- nickel(1 1 1) slab, 10.2-Å-thick slab: EAM (force field) surface energy σ 1.79 J/m2; vs experiment: Ni (Fm-3m): mean surface energy = 1.81 J/m² (solid at melting point)
- CuCr2Se4 (space group I41/amd): PBEsol unit-cell parameter a 7.223 angstrom, c-axis length 10.21 angstrom
- CsRbLa<sub>2</sub>Si<sub>8</sub> (space group #5): LDA atomic volume 23.1 Å³ per atom
- alpha-PbO2-type germanium dioxide(1 0 0) slab (space group #60), 6.5-Å-thick slab: HSE06@PBE calculated direct gap E<sub>g</sub>,dir 3.918 eV; vs experiment: bulk GeO2 (rutile, P42/mnm): band gap = 4.68 eV (10 K, optical absorption)
- calcite-type indium borate (space group #167): PBE formation enthalpy -2.05 eV per atom
- MgZn<sub>2</sub>O<sub>3</sub> (space group #156), neutral missing Mg atom (V<sub>Mg</sub>) (site 1 of 2), 36-atom host supercell, chemical potentials taken from the elemental phases: PBEsol defect formation energy 8.48 eV
- NaSn<sub>2</sub>As<sub>2</sub>(11-20) slab (space group #166), 8.1-Å-thick slab: PBEsol (remark: doubtful: it includes the strain energy of another functional's geometry) surface energy σ 0.66 J/m2
- hafnium silicate(10-10) slab (space group #186), 5.1-Å-thick slab: HSE06 calculated VBM–CBM gap 6.07 eV; vs experiment: bulk HfSiO4 (amorphous): band gap = 6.0 eV
- RbKSn<sub>2</sub>O<sub>3</sub> (space group #166), Sb substitutional on Sn (Sb<sub>Sn</sub>), ε<sub>biaxial</sub> = +1%, strain plane (0001) in the ordered-cell basis, Sb doping level 25%: PBEsol unit-cell parameter a 6.156 angstrom, c-axis length 14.14 angstrom, average of the 3 shortest interatomic distances from the doping site 2.022 angstrom, relative change in mean atomic volume -1.376 %
- D019 Ti<sub>3</sub>Sn: PBE atomic volume 18.0 Å³ per atom
- Si7Ge (space group P-43m): GFN1-xTB (tight binding) bulk modulus K 82 GPa
- Cd3SSeTe (space group Cm): Stillinger-Weber (force field) (remark: without LO-TO splitting) highest optical phonon frequency at Γ 354 cm^-1